First-principles data

GGA-PBEsol run on Mg2Pt2Si3 (C2/m) finished: density of states within about 0.2 eV of the Fermi level = 0.295 states/eV per atom
PET-OMat-S (machine-learned potential) run on HfTi2Fe3Rh3Ga3 (Imm2) finished: volume = 13.8 Å³/atom
PET-OMat-S (machine-learned potential) run on LiUFe4Sb4 (Cmmm) finished: lowest optical phonon at the zone centre (negative if imaginary) = 57.67 cm⁻¹
GFN1-xTB (tight binding) run on Ti8Rh (I4/mmm) finished: volume = 16.8 Å³/atom
r²SCAN run on Ga5N2AsSb2 (I-4m2) finished: density = 5.872 g/cm³, mean distance to the nearest neighbour = 2.265 Å, lattice constant a = 3.780 Å, lattice constant c = 27.52 Å, mean distance from the N site to its 4 nearest neighbours = 2.106 Å
MACE-MPA-0 (machine-learned potential) run on ScHfTi5Nb (Amm2) finished: shear modulus (Hill average) = 24.40 GPa, Young's modulus (Hill average) = 68.34 GPa, Poisson's ratio (Hill average) = 0.401, longitudinal speed of sound in a polycrystal = 4.860 km/s, transverse speed of sound in a polycrystal = 1.980 km/s, elastic Debye temperature = 252.2 K
HSE run on MgCd4O5 (I4/m) finished: volume = 12.5 Å³/atom
r²SCAN run on A15 Mo3Al (Pm-3n), +2.25% biaxial strain in the (111) plane (remark: doubtful: the average over energy may be far from the value at the Fermi level itself, and can even change the other way) finished: density of states within about 0.2 eV of the Fermi level = 0.467 states/eV per atom
MACE-MPA-0 (machine-learned potential) run on Mn7PdN2 (P4/mmm) (remark: not the ground state) finished: formation energy = -0.26 eV/atom
GGA-PBEsol run on Ru2Ir9Co (P4/mmm), ε_biax = +0.5% in the (100) plane finished: density of states within about 0.4 eV of the Fermi level = 1.003 states/eV per atom, spin polarisation near the Fermi level = -0.92 %, energy relative to the unstrained cell = 1.355 meV/atom, mean in-plane stress, positive in tension = 3.231 GPa
PET-OMAD-S (machine-learned potential) run on NiAl (nickel monoaluminide) (P2_13) finished: bulk modulus = 153 GPa; vs experiment: NiAl (Pm-3m): bulk modulus = 158 GPa
MS2 run on VAu (Pm-3m) finished: net magnetic moment = 1.18 μB/atom
r²SCAN run on BaCuZn2 (Cmcm) finished: volume = 22.7 Å³/atom
LAK run on Zr3NbMg2C2 (P3m1) finished: density of states within about 0.2 eV of the Fermi level = 0.716 states/eV per atom
HSE run on LiNbS2 (P-6m2) finished: formation energy = -1.45 eV/atom
MACE-MPA-0 (machine-learned potential) run on ScCu2O4 (I4_1/a) finished: lowest optical phonon at the zone centre (negative if imaginary) = 160.8 cm⁻¹